Formula  Space group  Case  Method  Remark  Theoretical band gap [eV]  observed
rhombohedral CoNi  R-3m, No. 166  (10-10) face, 4.9 Å film  AM05  -  0.00  -
trigonal InGaAsSb  P3m1, No. 156  (11-20) face, 6.6 Å film  PBE  -  0.76  -
β-Ag2Te  P21/c, No. 14  -  LDA  -  0.00  band gap = 0.06 eV (bulk)
monoclinic TaNbO5  P21/m, No. 11  (010) face, 9.6 Å film  r²SCAN+D3(BJ)-ATM  -  2.54  -
MnP-type NiSi  -  (001) face, 5.6 Å film  r²SCAN+rVV10  -  0.00  bulk NiSi (Pnma): band gap = 0 eV (metallic, no gap)
wurtzite CdTe  P63mc, No. 186  -  PBE+D3(BJ)  -  0.64  CdTe (wurtzite, P63mc): band gap = 1.53 eV (nanostructure, micro-photoluminescence)
BeSnAs2  R3m  -  HSE06  -  0.68  -
monoclinic Cr3Se4  C2/m, No. 12  (001) face, 11.2 Å film  LDA  -  0.00  -
chalcopyrite CuAlTe2  -  (110) face, 8.5 Å film  HSE06  -  1.60  bulk CuAlTe2 (I-42d): band gap = 2.06 eV (approximate)
rhombohedral MgPbSSe  R3m, No. 160  (11-20) face, 8.1 Å film  HSE06  -  2.67  -
rhombohedral GaAlN2  R3m, No. 160  (11-20) face, 6.3 Å film  HSE06@PBE  -  3.28  -
KCl  -  (001) face, 12.5 Å film  HSE06  -  6.24  bulk KCl (rock salt, Fm-3m): band gap = 8.7 eV (mostly low-temperature values)
SiSe2  I-42d  -  HSE06@PBE  -  3.16  SiSe2 (phase not stated): band gap = 2.4 eV
rhombohedral KYS2  R-3m, No. 166  (11-20) face, 10.1 Å film  HSE06  -  3.04  KYS2 (R-3m): band gap = 4.01 eV (doped, band edge in photoluminescence excitation)
zinc-blende CdSe  F-43m  (110) surface, 6.4 Å film  PBEsol  -  1.46  bulk CdSe (zincblende, F-43m): band gap = 1.7 eV (300 K)
Sr2TiMnO6  P4/mmm  -  r2SCAN  not the ground state  0.22  -